Simulation summary

Task: estimate the MACE-MPA-0 (machine-learned potential) result for Re₄S₄Te₃Se (space group R3m, No. 160).
Answer: bulk modulus B 87 GPa

Task: estimate the r2SCAN meta-GGA result for Cr₅Mn (space group Cmmm, No. 65) (remark: doubtful).
Answer: magnetic moment 0.15 Bohr magnetons per atom

Q: What does HSE06 hybrid DFT give for HgMg₃SeTe₃ (space group Amm2, No. 38)?
A: The crystallographic density D_x is 4.745 g/cm^3, the mean nearest-neighbor separation is 2.709 Å, the unit-cell parameter a is 4.508 Å, the cell parameter along the b axis is 9.008 Å, the c-axis lattice parameter is 12.67 Å and the mean nearest-neighbour (NN) distance of magnesium for a coordination number of 4 is 2.741 Å.

Q: What does GGA-PBEsol give for Ge3S2Se3Te (space group P3m1) (on the lattice of Hf3S2Se3Te)?
A: The calculated energy band gap is 0.00 eV.

Q: What does BEEF-vdW give for ZrRuNiZn (space group F4̄3m, No. 216) (remark: without LO-TO splitting)?
A: The top zone-centre optical mode is 202 cm^-1.

Q: What does M08-SO give for AlN (space group F4̄3m, No. 216) (under +2.4% shear between [001] and [110])?
A: The calculated energy band gap is 7.11 eV.
Measurements on unstrained AlN (zincblende, F-43m) find a band gap of 5.34 eV.

Task: estimate the DFT-LDA result for Sb₂Se₂Te (space group R3m, No. 160) ([11̄00] axis strained uniaxially by +2.4%).
Answer: atomic volume 27.4 Å3/atom
In experiments on unstrained Sb2Se2Te (R3m), the volume is 28.79 Å³/atom (diffraction).

Q: What does PET-OMat-S (machine-learned potential) give for C16 Zr₂Ni (space group I4/mcm, No. 140) ([110] axis strained uniaxially by +2.25%)?
A: The frequency of the lowest Γ-point optical mode (negative values denote imaginary frequencies) is 102.3 cm^-1.

Task: estimate the GGA-PBEsol result for CaV₂O₆ (space group C2/m, No. 12) (under uniaxial strain of +1% in the [001] direction, other dimensions fixed) (remark: doubtful: a control may not isolate what it is meant to, or may not be quite as described).
Answer: strain-induced change in total energy 0.364 meV/atom and stress along the uniaxial loading direction (positive for tension) 0.899 GPa

Task: estimate the GGA-PBEsol result for VWAgPt (space group Pmmm).
Answer: Poisson's ratio from the Hill-averaged bulk and shear moduli 0.327, isotropic aggregate V_P 4.957 km/s, v_t (polycrystal) 2.512 km/s and elastic Debye temperature θ_D 341.5 K

Q: What does AM05 give for Sr2ZnO2Cl2 (space group C2/m)?
A: The electron band mass is 0.42 mₑ.

Q: What does r²SCAN+D3(BJ) give for Sn3SeS5 (space group R3)?
A: The atomic volume is 23.6 Å3/atom.

Q: What does GGA-PBEsol give for ZnInAlO4 (space group Imma) (remark: without LO-TO splitting)?
A: The top zone-centre optical mode is 646 cm^-1.

Q: What does WC give for Nb₁₀CoRh (space group C2/m, No. 12) ((100) plane strained biaxially by +3%)?
A: The near-Fermi-level density of states (DOS, window half-width ≈ 0.4 eV) is 0.989 states/eV per atom.

Task: estimate the DFT-LDA result for Al₂AsSb (space group P3m1, No. 156).
Answer: v_t (polycrystal) 2.857 km/s and elastic Debye temperature θ_D 322.9 K

Q: What does r2SCAN meta-GGA give for Ta₂InC (space group R3m, No. 160)?
A: The frequency of the lowest Γ-point optical mode (negative values denote imaginary frequencies) is 80.73 cm^-1.

Q: What does HSE06 hybrid DFT give for BaPbLu₄O₈ (space group Amm2, No. 38)?
A: The formation enthalpy is -3.08 eV per atom.

Task: estimate the PBEsol+DMFT result for Au2Ni4In2BC (space group I4/mmm).
Answer: calculated energy band gap 0.00 eV

Q: What does r²SCAN+D3(BJ)-ATM give for AgLiSn₂Br₆ (space group R3, No. 146) (lattice fixed to that of NaLiSn₂Br₆)?
A: The static relative permittivity is 15.6.

Q: What does GGA-PBEsol give for Ga2AlP2As (space group I-4m2)?
A: The static relative permittivity is 12.7.

Task: estimate the r2SCAN meta-GGA result for V (space group Fddd, No. 70).
Answer: calculated energy band gap 0.00 eV
In experiments on V (Im-3m), the band gap is 0 eV (a metal, no gap).

Q: What does GGA-PBEsol give for LaBrClI (space group Pm, No. 6) (under +2.25% shear between [100] and [010])?
A: The calculated energy band gap is 2.62 eV.

Q: What does HSE12 give for HfV2B6 (space group P6/mmm)?
A: The frequency of the lowest Γ-point optical mode (negative values denote imaginary frequencies) is 246.3 cm^-1.

Task: estimate the r2SCAN meta-GGA result for Au₂ZnSiS₄ (space group Pmn2₁, No. 31) ((001) plane strained biaxially by -1.2%).
Answer: calculated energy band gap 1.81 eV